According to r²SCAN, PFeNi2O6 (space group R3) has a largest atomic spin magnetic moment of 1.631 μ_B.
According to PBE, Lu3Co6Ni2Ga (space group P63/mmc) has a largest atomic spin magnetic moment of 1.190 μ_B.
At the PBE level, K5CoP2 (space group P6_3/mmc) shows a largest atomic spin magnetic moment of 1.620 μ_B.
At the PBE+U level, Bi2VO5 (space group Cmc2_1) shows a largest atomic spin magnetic moment of 0.940 μ_B.
Measurements on unstrained MnS (Fm-3m) find an ordered moment of 4.54 μB (for Mn, at 4.2 K, by neutron diffraction). According to PBEsol, MnS (space group R-3m) (+0.8% (0001) biaxial strain) has a largest atomic spin magnetic moment of 4.054 μ_B, an E_strain of 0.744 meV/atom and a ⟨σ∥⟩ (tension positive) of 1.084 GPa.
According to HSE03, CdMnTe2 (space group P3m1) (remark: not the ground state) has a largest atomic spin magnetic moment of 4.520 μ_B.
According to r²SCAN, Mn4Co3O8 (space group C2/m) has a largest atomic spin magnetic moment of 4.450 μ_B.
According to PBE+U, YBiMn2O6 (space group R3) has a largest atomic spin magnetic moment of 4.560 μ_B.